Simulation summary

Formula; Space group; System; Theory; Remark; Result; measured
chalcostibite CuSbS2; Pnma; substitutional C on the S site (CS) (3-fold site), doped with 12.5% carbon; HSE06; doubtful: the cells may differ in a second way, such as a distortion that only some of them made, so their differences needn't come from the stated change; computed largest gap near EF 0.436 eV; CuSbS2 (Pnma): optical gap 1.4 eV (taken as an indirect edge, at an unstated temperature, by diffuse reflectance, on a powder)
rhombohedral BaTiO3; R3m; Sr substituting for Ba, 1 in 7; PBEsol0; -; "computed largest gap near EF 4.567 eV; computed highest occupied to lowest unoccupied eigenvalue gap 4.567 eV"; undoped BaTiO3 (P4mm): band gap 3.3 eV